Calculated properties

KNp2Te6 (No. 71) / PBEsol / volume per atom: 32.3 A^3/atom
bcc zirconium / rev-vdW-DF2 / volume per atom: 22.4 A^3/atom; vs observed: volume = 23.72 Å³/atom (diffraction)
Hf4AuCu2Ga (R-3m) / HSE06 / average DOS within approximately ±0.2 eV of the Fermi level: 0.615 states/eV per atom / arithmetic mean of the Voigt and Reuss shear moduli: 40.82 GPa / Hill-averaged Young's modulus: 111.3 GPa / c11: 202.3 GPa / c12: 113.9 GPa / c13: 93.77 GPa
Fr8P3Pd4Sb (No. 44) / r²SCAN / average DOS within approximately ±0.4 eV of the Fermi level: 0.497 states/eV per atom
AlGaK2Se4 (No. 1) / HSE06 / ΔHf: -1.18 eV/atom
Nb5Se2 (No. 139) / optB88-vdW / ΔHf: -0.43 eV/atom
AgCd2InSe4 (No. 121) / MS0 / volume per atom: 28.5 A^3/atom
HfNbS8Zr2 (No. 139) / MACE-MPA-0 (machine-learned potential) / arithmetic mean of the Voigt and Reuss shear moduli: 12.97 GPa / Hill-averaged Young's modulus: 37.35 GPa / c11: 163.6 GPa / c12: 73.97 GPa / c13: 73.67 GPa / c33: 161.8 GPa
SSeSn4Te2 (No. 12) / WC (remark: doubtful: it includes the strain energy of another functional's geometry) / ΔHf: -0.35 eV/atom
AuCs5O2Te (No. 123) / LDA / calculated min. direct gap: 1.181 eV
FeMn2Sn3 (No. 65) / PBEsol (remark: without LO-TO splitting) / highest phonon wavenumber at q = 0 (without LO–TO splitting): 281 cm⁻¹
Co7Zr (No. 187), on the lattice of TiCo7 / PBEsol / average nearest-neighbor distance ⟨dNN⟩: 2.404 Å / mean distance between the zirconium site and the 12 closest atoms: 2.508 Å
FeCo2Ni (I-4m2), +1.6% biaxial strain in the (001) plane / LDA / average DOS within approximately ±0.2 eV of the Fermi level: 0.941 states/eV per atom / Fermi-surface average of vF: 2.871 10⁵ m/s / spin polarization near the Fermi level: -31.22 % / highest spin magnetic moment among all atomic sites: 2.486 μB / MAE (positive for easy axis): 0.011 meV per atom / volumetric magnetocrystalline anisotropy Kmc (positive for easy axis, negative for easy plane): 0.177 MJ/m³
CoO2Pd delafossite, +2.4% shear strain between [1-100] and [0001] / r²SCAN / average DOS within approximately ±0.2 eV of the Fermi level: 0.133 states/eV per atom / E_strain: 1.131 meV per atom / shear stress σs: 1.467 GPa
AgBa2NiSb2 (No. 187) / GAM / average DOS within approximately ±0.2 eV of the Fermi level: 0.679 states/eV per atom / spin polarization near the Fermi level: -38.12 % / highest spin magnetic moment among all atomic sites: 0.247 μB
Cu2Sn2U (No. 129) / HSE06 / calculated Eg: 0.00 eV
Cd2HgMgS4 (No. 121), +1.6% uniaxial strain along [100], other dimensions held / revTPSS / electron effective mass: 0.16 mₑ
HfPtSe8Ti2 (No. 10) / LDA / average DOS within approximately ±0.4 eV of the Fermi level: 0.368 states/eV per atom
Co3PtAl4 (Pmmm) / r²SCAN / average DOS within approximately ±0.2 eV of the Fermi level: 0.412 states/eV per atom
HgF (I4/mmm) / LDA (remark: without LO-TO splitting) / highest phonon wavenumber at q = 0 (without LO–TO splitting): 343 cm⁻¹
Sr2TeCl2 (P-3m1) / r2SCAN+D3(BJ) / calculated Eg: 3.43 eV
Ruddlesden–Popper K2O7SrTa2, -1% uniaxial strain along [110] / HSE06 / average lateral strain: 0.292 %
MnPd3Pt4 (No. 139) / revTPSS / average DOS within approximately ±0.2 eV of the Fermi level: 1.181 states/eV per atom / spin polarization near the Fermi level: 12.14 % / highest spin magnetic moment among all atomic sites: 3.812 μB
NiTa7 (No. 139) / PBEsol / average DOS within approximately ±0.2 eV of the Fermi level: 0.724 states/eV per atom / arithmetic mean of the Voigt and Reuss shear moduli: 73.28 GPa / Hill-averaged Young's modulus: 197.0 GPa / c11: 314.7 GPa / c12: 149.9 GPa / c13: 173.3 GPa